ordered inverse spinel Zn₂SnO₄ (P4₁22, #91) by HSE => computed electronic band gap 3.3 eV
Bi2OTe2 (P4/nmm) by G0W0 with spin-orbit coupling => computed electronic band gap 0.5 eV
CsAlF₄ (P-62m, #189) by HSE => computed electronic band gap 9.3 eV
Na2Sr6Ir (Fm-3m) by r²SCAN+rVV10 => computed electronic band gap 0.0 eV
Bi2Ge3Te6 (R3m) by vdW-DF-cx => computed electronic band gap 0.0 eV; vs lab value: Bi2Ge3Te6 (R-3m): band gap = 0.24 eV (0 K, intrinsic conductivity against temperature)
MgZn₂S₃ (Cmc2₁, #36) by G0W0 with spin-orbit coupling => computed electronic band gap 4.4 eV
Li₄Sn₃O₈ (R-3m, #166) by HSE => computed electronic band gap 4.5 eV
GaCrO₃ (C2/m, #12) by HSE => computed electronic band gap 4.5 eV
GdCu2In (Fm-3m) by r²SCAN => computed electronic band gap 0.0 eV
WTe₃O₁₂ (P-1, #2) by r²SCAN => computed electronic band gap 2.5 eV
Ti₅Nb₂O₁₄ (Cmmm, #65) by HSEsol => computed electronic band gap 0.6 eV
beta-Eu₂SiO₄ by HSE => computed electronic band gap 2.5 eV; vs lab value: band gap = 2.5 eV (295 K, optical absorption edge)
Hg₃BeTe₄ (P-43m, #215) by DD-r²SCANH with spin-orbit coupling => computed electronic band gap 0.7 eV
Li₂CaGeO₄ (I-42m, #121) by HSE => computed electronic band gap 6.2 eV
Mg₂In₂Se₄S (P-3m1, #164) by HSEsol => computed electronic band gap 1.6 eV
chalcopyrite CuGaTe₂ (I-42d, #122) by DD-r²SCANH with spin-orbit coupling => computed electronic band gap 1.0 eV; vs lab value: band gap = 1.24 eV (chalcopyrite)
GeIBr (P-3m1, #164) by HSE06+D3 => computed electronic band gap 2.8 eV
Ruddlesden–Popper Sr₃Ti₂O₇ by TASK => computed electronic band gap 2.7 eV; vs lab value: band gap = 3.2 eV (layered perovskite)
Sc4V2O9 (P-3c1) by HSE => computed electronic band gap 2.6 eV
Al₉Si₂O₁₆(BO₃) (Pmn2₁, #31) by r²SCAN0 => computed electronic band gap 8.1 eV
HgIn₂Ga₂As₄S (R3m, #160) by HSE => computed electronic band gap 0.4 eV
TiO(SO4) (Pnma) by HSE => computed electronic band gap 3.8 eV
Na₂ZnSi₃O₈ (P2₁, #4) by G0W0 with spin-orbit coupling => computed electronic band gap 7.5 eV
stannite-type CuZn₂InSe₄ by HSE => computed electronic band gap 1.4 eV
La₃ZnO (Imma, #74) by r²SCAN => computed electronic band gap 0.0 eV
PmCu3 (P63/mmc) by r²SCAN (remark: 4f levels left out) => computed electronic band gap 0.0 eV
Ca₂Co₂GeN (Immm, #71) by r²SCAN => computed electronic band gap 0.0 eV
Y2AuGa3 (P3m1) by r²SCAN => computed electronic band gap 0.0 eV
Ag2HgSiSe4 (I-42m) by HSE => computed electronic band gap 0.9 eV
NiOsO₄ (Cmmm, #65) by r²SCAN => computed electronic band gap 0.0 eV
LiTa₃O₈ (C2/c, #15) by r²SCANh => computed electronic band gap 4.8 eV
SrSe3 (Aea2) by QSGW => computed electronic band gap 2.0 eV